MnCoBi4 (P2/m) by GGA-PBEsol => total magnetic moment per atom 0.45 μB per atom
bismuth manganite (BiMnO3) (No. 161) by r²SCAN => total magnetic moment per atom 0.80 μB per atom [measured: BiMnO3 (monoclinic distorted perovskite, C2/c): saturation moment per atom = 0.784 μB (magnetization)]
Fe2GeSi (P21), (100) surface, 4.6 Å film by GGA-PBE => total magnetic moment per atom 0.96 μB per atom
(0001)-oriented rhombohedral vanadium sesquioxide surface, 9.5 Å thin film by rev-vdW-DF2+U => total magnetic moment per atom 0.80 μB per atom
(010)-oriented NiCoRu surface (No. 11), 3.8 Å thin film by vdW-DF => total magnetic moment per atom 0.70 μB per atom
(100)-oriented Co4Fe surface (No. 12), 3.6 Å thin film by GGA-PBE => total magnetic moment per atom 1.94 μB per atom
(010)-oriented Ni2PdCo surface (No. 12), 3.9 Å thin film by GGA-PBE => total magnetic moment per atom 0.96 μB per atom
CrAsBr (No. 156), nanosheet, N = 4 layers by LDA => total magnetic moment per atom 0.68 μB per atom
MnBiInTe4 (R3m) by LDA => total magnetic moment per atom 0.66 μB per atom
CoCu (P-6m2), (11-20) surface, 6.2 Å film by GGA-PBEsol => total magnetic moment per atom 0.88 μB per atom
nickel (Ni), (111) slab, approximately 10 Å thick, with Au on the outermost Ni sites by GGA-PBE => total magnetic moment per atom 0.38 μB per atom
(110)-oriented CdMn2Si surface (No. 123), 7.7 Å thin film by GGA-PBE => total magnetic moment per atom 1.27 μB per atom